First-principles data

r²SCAN gives In2SSe2 (C2/m) (remark: without LO-TO splitting) a highest Γ-point phonon frequency of 268 cm^-1.
r²SCAN gives Sr3Mg2Cu2As4 (#164) (remark: without LO-TO splitting) a highest Γ-point phonon frequency of 290 cm^-1.
GGA-PBEsol predicts that BaMnGe (#129) (at 1 GPa) (remark: without LO-TO splitting) has a highest Γ-point phonon frequency of 280 cm^-1.
r²SCAN gives scandium monogermanide (#63) (+0.8% biaxial strain in the (001) plane) (remark: without LO-TO splitting) a highest Γ-point phonon frequency of 262 cm^-1.
PET-MAD-S 1.6 (machine-learned potential) predicts that Ba2Cl5 (#72) (remark: without LO-TO splitting) has a highest Γ-point phonon frequency of 236 cm^-1.
r²SCAN gives Sr4Sc4In3Ga (I4mm) (remark: without LO-TO splitting) a highest Γ-point phonon frequency of 232 cm^-1.
optB88-vdW gives Au2SnBr6 (R-3) (at 4 GPa) (remark: without LO-TO splitting) a highest Γ-point phonon frequency of 196 cm^-1.
SevenNet-l3i5+D3(BJ) (machine-learned potential) gives LaBiO2I2 (P4mm) (remark: without LO-TO splitting) a highest Γ-point phonon frequency of 437 cm^-1.
r2SCAN+D3(BJ) predicts that Hf2Se3Te (#8) (at 8 GPa) (remark: without LO-TO splitting) has a highest Γ-point phonon frequency of 234 cm^-1.
PET-OMat-S (machine-learned potential) gives BaTiV2O8 (#164) (remark: without LO-TO splitting) a highest Γ-point phonon frequency of 943 cm^-1.
SevenNet-0 (machine-learned potential) gives In2Ga2AsP3 (#160) (remark: without LO-TO splitting) a highest Γ-point phonon frequency of 404 cm^-1.
GGA-PBEsol predicts that Ag2Zn2AlGaTe6 (#1) (at 3 GPa) (remark: without LO-TO splitting) has a highest Γ-point phonon frequency of 343 cm^-1.
HSE12 gives BaCu2O3 (#65) (remark: without LO-TO splitting) a highest Γ-point phonon frequency of 615 cm^-1.
LDA predicts that LiBeP (#216) (remark: without LO-TO splitting) has a highest Γ-point phonon frequency of 484 cm^-1.
PET-OMat-S (machine-learned potential) gives FeN4 (P-1) (-3% biaxial strain in the (001) plane) (remark: without LO-TO splitting) a highest Γ-point phonon frequency of 1222 cm^-1.
PET-OMat-S (machine-learned potential) predicts that tiemannite (mercuric selenide) (-1% biaxial strain in the (110) plane) (remark: without LO-TO splitting) has a highest Γ-point phonon frequency of 119 cm^-1. Experimentally, unstrained HgSe (F-43m) has a highest zone-centre phonon of 132 cm⁻¹ (far-infrared reflectivity).